Simulation summary

We ran DFT-r2SCAN on Lu6Te2S [No. 12] and found that its computed band gap is 0.00 eV.

When Mg2AgGaTe3Se [Cc] is calculated with CAM-B3LYP, the computed band gap is 3.72 eV.

When Zr5WZn2 [No. 139] (under biaxial strain of -3% in the (110) plane) is calculated with HSE03+SOC, the computed band gap is 0.00 eV.

We ran DFT-HSE06 on MgCdSSe [R3m] and found that its computed band gap is 2.19 eV.

When Li2HgSiSe4 [No. 121] is calculated with vdW-DF2, the computed band gap is 0.75 eV.

We ran AM05 on FeCo2Ni9 [No. 123] (under an applied pressure of 4 GPa) and found that its computed band gap is 0.00 eV.

We ran SCAN on Ag2CuIn [No. 156] and found that its computed band gap is 0.00 eV.

When ZrSeTe [P63mc] is calculated with HSE06+D3(BJ) (remark: doubtful), the computed band gap is 0.27 eV.

When C8H7BrO2Ru [P-1] is calculated with r2SCAN+D3(BJ), the computed band gap is 2.77 eV.

We ran HSE06+D3(BJ) on TaTe2 [R-3m] and found that its computed band gap is 0.00 eV. Measurements on TaTe2 (C2/m) find a band gap of 0 eV (metallic, no gap).

We ran DFT-r2SCAN on Cr3Ge [No. 225] (under biaxial strain of -1% in the (111) plane) and found that its computed band gap is 0.00 eV. Experiment gives unstrained Cr3Ge (A15, Pm-3n) a band gap of 0 eV (a metal, no gap).

When Sr2SnF8 [No. 12] is calculated with HLE17, the computed band gap is 5.16 eV.